Computed values

Ba3Hf2O7 [I4/mmm] was studied in QSGW with the vertex, where its E$_{g}$ (QSGW with vertex corrections) equals 6.75 eV and its minimum vertical gap E$_{g}$,dir at the vertex-corrected QSGW level equals 6.86 eV. CdI2-type zirconium diselenide was studied in QSGW with the vertex, where its E$_{g}$ (QSGW with vertex corrections) equals 1.22 eV and its minimum vertical gap E$_{g}$,dir at the vertex-corrected QSGW level equals 1.99 eV. Experimentally, ZrSe2 (P-3m1) has a band gap of 1.1 eV (1T) and a smallest direct gap of 1.61 eV. Within QSGW with the vertex, RbZn$_{4}$P$_{3}$ [P4/mmm, #123] is found to have an E$_{g}$ (QSGW with vertex corrections) of 1.27 eV and a minimum vertical gap E$_{g}$,dir at the vertex-corrected QSGW level of 1.27 eV. Ca3Ti2O7 [Cmc21] was studied in QSGW with the vertex, where its E$_{g}$ (QSGW with vertex corrections) equals 5.10 eV and its minimum vertical gap E$_{g}$,dir at the vertex-corrected QSGW level equals 5.16 eV. Measurements on it find a band gap of 3.94 eV (single crystal, 300 K, optical absorption). Within QSGW with the vertex, γ-silver iodide is found to have an E$_{g}$ (QSGW with vertex corrections) of 3.12 eV and a minimum vertical gap E$_{g}$,dir at the vertex-corrected QSGW level of 3.12 eV. As measured, AgI (F-43m) has a band gap of 2.91 eV. Within QSGW with the vertex, CdSiN$_{2}$ [Pna2$_{1}$, #33] is found to have an E$_{g}$ (QSGW with vertex corrections) of 3.47 eV and a minimum vertical gap E$_{g}$,dir at the vertex-corrected QSGW level of 4.06 eV. Within QSGW with the vertex, chalcopyrite copper aluminum ditelluride is found to have an E$_{g}$ (QSGW with vertex corrections) of 2.47 eV and a minimum vertical gap E$_{g}$,dir at the vertex-corrected QSGW level of 2.47 eV. When CuAlTe2 (I-42d) is measured, the band gap is 2.06 eV. Within QSGW with the vertex, AgAsS2 [R-3] is found to have an E$_{g}$ (QSGW with vertex corrections) of 2.63 eV and a minimum vertical gap E$_{g}$,dir at the vertex-corrected QSGW level of 2.76 eV. Experimentally, AgAsS2 (phase not stated) has a band gap of 1.95 eV and a smallest direct gap of 2.14 eV (293 K, photoconductivity spectral maximum). MgHgSi2P4 [I-4] was studied in QSGW with the vertex, where its E$_{g}$ (QSGW with vertex corrections) equals 2.40 eV and its minimum vertical gap E$_{g}$,dir at the vertex-corrected QSGW level equals 2.42 eV. ZnBe$_{3}$Te$_{4}$ [P$\bar{4}$3m, #215] was studied in QSGW with the vertex, where its E$_{g}$ (QSGW with vertex corrections) equals 3.30 eV and its minimum vertical gap E$_{g}$,dir at the vertex-corrected QSGW level equals 3.30 eV. CuIn$_{2}$AsS$_{2}$ [I$\bar{4}$m2, #119] was studied in QSGW with the vertex, where its E$_{g}$ (QSGW with vertex corrections) equals 0.75 eV and its minimum vertical gap E$_{g}$,dir at the vertex-corrected QSGW level equals 0.75 eV. Mg$_{3}$ZnTe$_{4}$ [P$\bar{4}$3m, #215] was studied in QSGW with the vertex, where its E$_{g}$ (QSGW with vertex corrections) equals 3.46 eV and its minimum vertical gap E$_{g}$,dir at the vertex-corrected QSGW level equals 3.46 eV.